Simulation summary

With r2SCAN0, we obtain for KNa3Cl4 [Pm-3m] a volume of 24.7 Å³ per atom.

Calculations on NaLaO2 [#141] with r2SCAN+rVV10 yield a volume of 16.2 Å³ per atom.

Calculations on Ca4La3Au3 [P63mc] with DFT (r2SCAN) yield a volume of 31.5 Å³ per atom.

Calculations on RuOCl2 [#71] with r2SCAN+rVV10 yield a volume of 18.2 Å³ per atom.

Calculations on NaRhSe2 [#164] with DFT (r2SCAN) yield a volume of 20.4 Å³ per atom.

Calculations on K2Mo5O15 [#12] with r2SCAN+rVV10 yield a volume of 13.7 Å³ per atom.

Calculations on Y2Hf4O11 [#1] with DFT-PBE yield a volume of 12.4 Å³ per atom.

With DFT (r2SCAN), we obtain for CaLa2Au3Sn3 [R3m] a volume of 26.5 Å³ per atom.

With DFT (r2SCAN), we obtain for KLa2NbO6 [#14] a volume of 15.5 Å³ per atom.

With DFT (r2SCAN), we obtain for SmGeSb [#63] a volume of 25.1 Å³ per atom.

With r2SCAN+rVV10, we obtain for Tl3OI [#221] a volume of 29.1 Å³ per atom.

Calculations on LaFeNi8Zn4 [#140] with DFT (r2SCAN) yield a volume of 13.3 Å³ per atom.

Calculations on NaCuMnS2 [#10] with DFT-PBE yield a volume of 18.1 Å³ per atom.

Calculations on Mn2ZnAs2 [#115] with r2SCAN+rVV10 yield a volume of 19.8 Å³ per atom. In experiments on Mn2ZnAs2 (P-3m1), the volume is 19.13 Å³/atom (diffraction).

Calculations on Na2(NO2)(NO3) [#1] with DFT (r2SCAN) yield a volume of 13.3 Å³ per atom.

With DFT (r2SCAN), we obtain for SrLu3Ni2Ge6 [#191] a volume of 19.7 Å³ per atom.

With DFT (r2SCAN), we obtain for Ag3BO3-II a volume of 14.4 Å³ per atom. Experimentally, Ag3BO3 (R32) has a volume of 13.59 Å³/atom (diffraction).

Calculations on ScTaFeSi2 [#12] with DFT (r2SCAN) yield a volume of 14.8 Å³ per atom.

With DFT (r2SCAN), we obtain for LiRuO2 [#58] a volume of 8.7 Å³ per atom.

Calculations on La2CdO2Se2 [#137] with DFT-PBE yield a volume of 22.6 Å³ per atom.

Calculations on GeH4 [#132] with r2SCAN+rVV10 yield a volume of 7.5 Å³ per atom.

With hybrid DFT (HSE06), we obtain for NaBiO2 [C2/c] a volume of 15.9 Å³ per atom. Experiment gives it a volume of 15.60 Å³/atom (diffraction).

Calculations on BaBe2N2 [#140] with hybrid DFT (HSE06) yield a volume of 13.3 Å³ per atom.

With r2SCANh, we obtain for CaCdO2 [#186] a volume of 13.3 Å³ per atom.